{"formula": "germanium", "xc": "r2SCANh", "volume per atom [Å^3/atom]": 22.6, "measured": "volume 22.63 Å³/atom (diffraction)"}
{"formula": "AgCaLi2", "sg": "Pnna, orthorhombic", "xc": "r2SCAN meta-GGA", "volume per atom [Å^3/atom]": 22.8}